Computed values

crystal; space group; system; lab value; theory; remark; calculated band gap [eV]
Li2PbGeS4; #121; structure from r2SCAN relaxation; band gap = 2.41 eV (tetragonal); G0W0@HSE06; -; 3.7
Ba2GaSe4; #14; after r2SCAN+rVV10 structural relaxation; band gap = 1.63 eV (UV/vis/NIR diffuse reflectance); r²SCANh; -; 1.9
EuGa2Se4; Fddd; on the r2SCAN+rVV10 structure; -; CAM-B3LYP; -; 5.0
β-AgI; -; -; band gap = 2.8 eV; SCAN; -; 1.7
Tl3VS4; #217; after r2SCAN+rVV10 structural relaxation; band gap = 1.76 eV (cubic, photoconductivity); CAM-B3LYP; -; 5.4
EuCd2P2; #164; structure from r2SCAN relaxation; band gap = 1.23 eV (4 K, infrared transmission edge); PBEsol with Hubbard-I f levels; probably, if the other bands' is wider than in PBEsol; 1.4
O3-LiVO2; -; -; -; HSE06; -; 2.4
In(OH)3; #148; structure from r2SCAN relaxation; In(OH)3 (cubic, Im-3): band gap = 4.99 eV (powder, UV-vis diffuse reflectance); G0W0@r²SCAN; -; 5.6
vacancy-ordered double perovskite Rb2SnBr6; Fm-3m; on the r2SCAN+rVV10 structure; -; QSGW; -; 4.3
CoP2; #14; structure from r2SCAN relaxation; band gap = 0.34 eV (powder, temperature dependence of resistivity); PBEsol+DMFT at 600 K with a fixed double counting, paramagnetic; -; 0.4
rock-salt SrSe; -; -; band gap = 3.81 eV (single crystal, optical spectra); HSEsol; -; 2.9
tetragonal BiOCl; #129; after r2SCAN+rVV10 structural relaxation; band gap = 3.22 eV; QSGW with the vertex; -; 4.3